DFT results

With EAM (force field), we obtain for CoFe<sub>2</sub>Ni (space group Pmm2) a modulus of rigidity (Hill average) of 39.14 GPa, an aggregate Young's modulus Y (VRH) of 107.8 GPa, a polycrystalline Poisson's ratio ν (Hill average) of 0.377, a polycrystalline longitudinal sound velocity of 4.843 km s⁻¹, a transverse acoustic velocity v<sub>T</sub> in polycrystalline form of 2.155 km s⁻¹ and a Debye temperature from elastic wave velocities of 322.7 K.
Calculations on MnFe<sub>6</sub>Co (space group I4/mmm) with DFT-LDA (remark: doubtful: it includes the strain energy of another functional's geometry) yield an energy relative to the P4/mmm ordering with 0% unlike pairs of 13.44 meV atom⁻¹.
Calculations on diberyllium carbide (Be<sub>2</sub>C) (space group Fm-3m) (-2.25% uniaxial strain along [111]) with HSE06@PBE yield a calculated E<sub>g</sub>^dir of 4.896 eV.
Calculations on a 2D slab of W<sub>2</sub>MoS<sub>6</sub> (-1% biaxial strain in its plane) with GFN1-xTB (tight binding) yield an electron band mass of 0.53 m0.
Calculations on D022 vanadium trialuminide (+3.6% biaxial strain in the (001) plane) with DFT (r2SCAN) yield a density of electronic states g(E) within roughly 0.2 eV on either side of the Fermi level of 0.234 states/eV per atom, an avg. Fermi velocity v<sub>F</sub> of 1.927 10⁵ m/s, a strain energy of 34.43 meV atom⁻¹ and an average in-plane stress (tensile positive) of 9.899 GPa.
With DFT-LDA, we obtain for CdSn2ZnO4 (space group P4mm) (at 2 GPa) an atomic volume of 13.8 Å3/atom.
Calculations on a 2D slab of ordered MnSe<sub>0.75</sub>Te<sub>0.25</sub> (-0.75% uniaxial strain along a shortest lattice vector) with DFT (PBEsol) (remark: doubtful) yield a workfunction of 4.18 eV.
Calculations on Ta<sub>3</sub>As<sub>5</sub> (space group Pmmm) with DFT (PBEsol) yield an atomic volume of 16.9 Å3/atom.
Calculations on ordered CuGaS<sub>1.5</sub>Se<sub>0.5</sub> (space group C2) with vdW-DF-C09 yield an electron band mass of 0.11 m0.
Calculations on TiRuO<sub>4</sub> (space group P-42<sub>1</sub>m) (-0.5% biaxial strain in the (100) plane) with DFT (r2SCAN) yield a density of electronic states g(E) within roughly 0.4 eV on either side of the Fermi level of 0.479 states/eV per atom, a strain energy of 0.400 meV atom⁻¹ and an average in-plane stress (tensile positive) of -1.095 GPa.
With SevenNet-0 (machine-learned potential), we obtain for NbTi2VS8 (space group P2/m) a modulus of rigidity (Hill average) of 35.50 GPa, an aggregate Young's modulus Y (VRH) of 83.40 GPa, a polycrystalline Poisson's ratio ν (Hill average) of 0.175, a polycrystalline longitudinal sound velocity of 5.018 km s⁻¹, a transverse acoustic velocity v<sub>T</sub> in polycrystalline form of 3.150 km s⁻¹ and a Debye temperature from elastic wave velocities of 385.7 K.
With CHGNet 0.3.0 (machine-learned potential), we obtain for TaV<sub>2</sub>MoO<sub>6</sub> (space group R3) (-0.5% uniaxial strain along [0001]) (remark: doubtful: it relaxed to a cell whose proportions differ from the given one's by over 8%) an atomic volume of 12.0 Å3/atom.
Calculations on Ga2ScInO6 (space group R3) (-3% biaxial strain in the (0001) plane) with PET-OMat-S (machine-learned potential) yield an atomic volume of 10.9 Å3/atom.
Calculations on cuprite (red copper oxide) with PET-OMat-S (machine-learned potential) (remark: without LO-TO splitting) yield a highest phonon wavenumber at q = 0 (without LO–TO splitting) of 618 1/cm. When it is measured, the highest zone-centre phonon is 605 cm⁻¹ (cuprite, single crystal, infrared reflectance with Kramers-Kronig transformation).
Calculations on ordered HgS<sub>0.8</sub>Se<sub>0.2</sub> (space group Immm) with DFT-LDA yield a heat of formation of -0.17 eV/atom.
With DFT (PBE), we obtain for PtNi4Si5 (space group P4/mmm) a heat of formation of -0.22 eV/atom.
With PET-OMat-S (machine-learned potential), we obtain for a 2D slab of thorium tritelluride (ThTe<sub>3</sub>) (remark: without LO-TO splitting) a highest phonon wavenumber at q = 0 (without LO–TO splitting) of 166 1/cm.
With revPBE, we obtain for 2H-copper scandium oxide a calculated band-gap energy of 2.39 eV. Measurements on CuScO2 (phase not stated) find an optical gap of 3.3 eV.
Calculations on Mg<sub>2</sub>ZnS<sub>3</sub> (space group P3m1) with DFT (PBE) yield a heat of formation of -1.20 eV/atom.
With EAM (force field), we obtain for NiW3 (space group Fm-3m) an atomic volume of 15.1 Å3/atom.
Calculations on a sheet of GeBiSbTe4 with WC (remark: doubtful) yield a conduction band minimum below the vacuum level of 4.27 eV.
With PBE+D3(BJ), we obtain for Cd<sub>2</sub>HgZn<sub>3</sub>Se<sub>6</sub> (space group P3m1) (remark: doubtful: the gap is so narrow that the bands may be inverted) an electron band mass of 0.04 m0.
Calculations on V<sub>3</sub>InO<sub>6</sub> (space group R3) (spins ferromagnetic) with DFT (PBE) yield a net magnetization of 0.20 μ_B/atom.
With DFT (PBE), we obtain for a 2D slab of ScBiSb<sub>2</sub>Te<sub>6</sub> (+1% biaxial strain in its plane) (remark: doubtful) a conduction band minimum below the vacuum level of 4.02 eV.